In2AlScO6 (R3) (+1.2% (10-10) biaxial strain) was studied in PET-OMAD-S (machine-learned potential), where its volume equals 11.4 Å³ per atom.
Within GGA-PBE, zinc-blende InSb (-1% [110] uniaxial strain) is found to have a volume of 36.4 Å³ per atom. As measured, unstrained InSb (F-43m) has a volume of 33.98 Å³/atom (diffraction).